{"formula": "GaSnBi", "sg": "Pnma, #62", "xc": "r2SCAN+rVV10", "volume [Å³ per atom]": 27.0}
{"formula": "Sc3AlN2", "sg": "Cmcm, #63", "xc": "r2SCAN", "volume [Å³ per atom]": 14.2}
{"formula": "CsAsTeO6", "sg": "P312, #149", "xc": "r2SCAN", "volume [Å³ per atom]": 16.8}
{"formula": "Cu2BeSiTe4", "sg": "I-4, #82", "xc": "HSE06+D3", "volume [Å³ per atom]": 23.9}
{"formula": "Mg3Cr2O7", "sg": "Cmc2_1, #36", "xc": "r2SCAN+U", "volume [Å³ per atom]": 9.5}
{"formula": "Mg2Ge3O8", "sg": "C2/m, #12", "xc": "r2SCAN", "volume [Å³ per atom]": 10.4}
{"formula": "Cs3GeTe3", "sg": "C2/c, #15", "xc": "r2SCAN", "volume [Å³ per atom]": 46.3, "observed": "volume = 43.44 Å³/atom (diffraction)"}
{"formula": "NaHgIn", "sg": "Pnma, #62", "xc": "r2SCAN", "volume [Å³ per atom]": 25.9}
{"formula": "Zn3V2O8", "sg": "Cmce", "xc": "r2SCAN+rVV10", "volume [Å³ per atom]": 11.0}
{"formula": "D03 Fe3Ga", "sg": "Fm-3m", "xc": "OFR2", "volume [Å³ per atom]": 11.6, "observed": "Fe3Ga (Pm-3m): volume = 12.45 Å³/atom (diffraction)"}
{"formula": "Li2MgCdP2", "sg": "P-4m2", "xc": "r2SCAN", "volume [Å³ per atom]": 18.4}
{"formula": "Nd2SiP", "sg": "Cmcm, #63", "xc": "r2SCAN+rVV10", "volume [Å³ per atom]": 25.1}